First-principles data

Compound & Space group & Case & Functional & Remark & V/N [A^3/atom] & measured \\
\hline
tau-manganese aluminum & P4/mmm & (110) biaxial strain, ε = -0.8% & HSE03 & doubtful & 15 & - \\
Ba3Hf2TiO9 & P-3m1 & - & PBEsol & - & 14 & - \\
L21 NbRu$_2$Al & - & - & vdW-DF3-opt1 & - & 14 & volume = 14.43 Å³/atom (diffraction) \\
orthorhombic RhTaO$_4$ & Cmmm & - & r2SCAN & - & 11 & - \\
monoclinic K4BaSnSe2Te2 & No. 6 & - & PBEsol & - & 43 & - \\
orthorhombic ordered Cd$_{0.75}$Zn$_{0.25}$Te & Amm2 & -1.5% strain applied along the [100] axis & PBE0-1/3 & - & 33 & - \\
orthorhombic SrZn$_2$GaSn & Imm2 & - & HSE06 & - & 22 & - \\
Hf3Ni & P4/mmm & - & r2SCAN & - & 19 & - \\